formula & space group & case & method & remark & result & experimental value \\
\hline
MgInVCl6 & P312, #149 & - & PET-OMat-S (machine-learned potential) & - & bulk modulus 18 GPa & - \\
MgZn2Sn5O8 & Pmm2, #25 & - & HSE & - & mean electron effective mass 0.65 m_e & - \\
H2MnAsO5 & C2/c, #15 & neutral H vacancy (VH), 36-atom cell & r²SCAN & not the ground state & net spin moment of the cell 15 μB; largest spin moment on one atom 3.710 μB & - \\
SnPbS2 & Pmmm, #47 & Cl on the S site (ClS) (next to 2 Pb and 4 Sn), 1 in 12 & GGA-PBEsol & - & lattice constant a 4.175 Å; lattice constant b 5.847 Å; lattice constant c 12.28 Å; mean distance from the doped site to its 6 nearest neighbours 3.038 Å; change in volume per atom 1.655 % & - \\
Nb3V3Pt2 & R32, #155 & (10-10) surface plane, 8.1 Å film & r²SCAN & - & surface energy 2.71 J/m2 & - \\
KLi2Sb & Pmmn, #59 & - & GGA-PBEsol & - & transverse speed of sound in a polycrystal 2.079 km/s; elastic Debye temperature 229.0 K & - \\
MgRh2Ga4 & P4_2/mnm, #136 & neutral Rh vacancy (VRh), 28-atom cell & DFT-LDA & - & density of states within about 0.4 eV of the Fermi level 0.385 states/eV per atom & - \\
MgCdSSe & Cm, #8 & (010) surface plane, 4.2 Å film & r²SCAN & - & ionization energy 6.51 eV & - \\
SrCoO6At & P312, #149 & (11-20) surface plane, 5.2 Å film & SCAN & doubtful: it includes the strain energy of another functional's geometry & surface energy 0.83 J/m2 & - \\
Ca2IrPtN2 & Pmmm, #47 & - & GGA-PBEsol & - & volume 16.4 Å³/atom & - \\
cubic Zn3N2 & - & Se on the Zn site (SeZn), 1 in 24 & r²SCAN & - & lattice constant a 9.847 Å; change in volume per atom 3.991 % & - \\
WMo4S4Se6 & Cm, #8 & atomically thin sheet, 2 layers & HSE12 & doubtful & ionization energy 6.00 eV & - \\
PtSeTe & P2_1/m, #11 & (010) surface plane, 9.8 Å film & GGA-PBEsol & - & surface energy 0.96 J/m2 & - \\
Co2LiGe & P4/mmm & - & r²SCAN & - & density of states within about 0.4 eV of the Fermi level 0.615 states/eV per atom & - \\
EuMg2SiGe & Cmcm & - & GGA-PBEsol & - & density 4.710 g/cm³; mean distance to the nearest neighbour 2.705 Å; lattice constant a 6.107 Å; lattice constant b 11.38 Å; lattice constant c 6.111 Å; mean distance from Ge to its 5 nearest neighbours 2.662 Å & - \\
Nb3In & P4/mmm, #123 & - & r²SCAN & - & volume 18.8 Å³/atom & Nb3In (Pm-3n): volume 18.64 Å³/atom (diffraction) \\